Calculated properties

formula & symmetry & system & method & remark & electron affinity [eV] & expt. \\
\hline
Au2S3 & Fdd2 & (010) surface, 7.2 Å film & DFT-PBE & - & 4.86 & - \\
NaHFCl & No. 160 & (11-20) surface plane, 8.1 Å film & PW91 & - & 2.02 & - \\
InGaN2 & P3m1 & (11-20) surface, 5.0 Å film & PBE+D4 & - & 4.64 & - \\
3R-tungsten(IV) sulfide & No. 160 & two-dimensional (2D) nanosheet, 2 layers & DFT (r2SCAN) & doubtful & 3.96 & - \\
β-gallium monoselenide & - & two-dimensional (2D) nanosheet, 1 layer & r2SCAN+D3(BJ) & - & 3.60 & GaSe (phase not stated): electron affinity = 3.35 eV \\
Al3AsSb2 & Imm2 & (010) surface, 19.1 Å film & DFT-PBEsol & - & 4.39 & - \\
ordered Cd$_{0.5}$Mg$_{0.5}$S & No. 156 & (11-20) surface plane, 4.1 Å film & HSE06@PBE & - & 3.25 & - \\
CaF2 & Fm-3m & (111) surface, 6.2 Å film & DFT-PBEsol & - & 1.36 & - \\
γ-InSe & R3m & sheet, 3 layers & PBE0@PBE & - & 4.24 & InSe (layered, R3m): electron affinity = 4.45 eV (few layers) \\
hexagonal caesium magnesium chloride & - & (11-20) surface plane, 11.2 Å film & HSE06@PBE & - & 1.94 & - \\
MnNa$_2$Cl$_4$ & No. 55 & (010) surface plane, 12.0 Å film & revPBE & - & 3.18 & - \\
AlSe (aluminium monoselenide) & No. 12 & two-dimensional (2D) nanosheet, 2 layers & HSE06@PBE & - & 3.23 & - \\
Cs$_2$HF & No. 166 & (11-20) surface plane, 8.8 Å film & DFT-PBE & - & 0.78 & - \\
wolframite-type ScNbO4 & P2/c & (001) surface, 10.1 Å film & hybrid DFT (HSE06) & - & 3.16 & - \\
ordered Cd$_{0.5}$Zn$_{0.5}$Se & No. 160 & (11-20) surface plane, 6.3 Å film & revPBE+D3(BJ) & - & 3.76 & - \\
MgPbO2 & P4/nmm & (100) surface, 8.0 Å film & HSE06@PBE & - & 2.87 & - \\
InGa5Te6 & Cm & sheet, 1 layer & r2SCAN+D4 & - & 3.53 & - \\
BN (boron nitride) & - & two-dimensional (2D) nanosheet & DFT (LDA) & - & 1.48 & - \\
TaNbO5 & Pmn21 & (100) surface, 5.8 Å film & DFT-PBE & - & 3.88 & - \\
ordered Sn$_{0.5}$Si$_{0.5}$O$_2$ & No. 113 & (100) surface plane, 6.7 Å film & r2SCAN+rVV10 & - & 5.67 & - \\
ZrTiO4 & Pmma & (100) surface, 7.8 Å film & hybrid DFT (HSE06) & - & 3.68 & - \\
Ga$_3$InAs$_2$Sb$_2$ & No. 156 & (11-20) surface plane, 8.6 Å film & DFT-PBEsol & - & 3.74 & - \\
BiCoTi & No. 216 & (110) surface plane, 4.2 Å film & DFT-PBEsol & - & 4.08 & - \\
CuAgI$_2$ & No. 156 & (11-20) surface plane, 6.5 Å film & DFT-PBE & - & 3.20 & - \\
ordered Hf$_{0.5}$Zr$_{0.5}$O$_2$ & No. 59 & (100) surface plane, 7.1 Å film & DFT (r2SCAN) & - & 1.93 & - \\
BeTe (beryllium telluride) & No. 216 & (110) surface plane, 11.9 Å film & DFT-PBEsol & - & 3.69 & - \\
4H-SnS2 & P63mc & sheet, 2 layers & PBE+D3 & - & 5.27 & SnS2 (P-3m1): electron affinity = 4.16 eV (single crystal, 300 K, slight surface contamination, possible band bending, XPS and IPES) \\
ZrHf$_2$S$_6$ & - & two-dimensional (2D) nanosheet & WC & - & 5.32 & - \\
Ga2S3 & R-3 & (11-20) surface, 9.3 Å film & RPBE+D3 & doubtful: the cells may differ in a second way, such as a distortion that only some of them made, so their differences needn't come from the stated change & 5.01 & - \\
alpha-quartz silicon(IV) oxide & - & (0001) surface plane, 7.3 Å film & DFT-PBE & - & 4.42 & SiO2 (phase not stated): electron affinity = 0.9 eV \\
TiSc$_2$SiO$_7$ & No. 8 & (010) surface plane, 13.0 Å film & DFT (r2SCAN) & - & 2.22 & - \\
Ti$_2$N$_2$ClBr & - & neutral Br-on-Cl antisite (Br$_\text{Cl}$) in a sheet, 24-atom cell & hybrid DFT (HSE06) & doubtful & 5.28 & - \\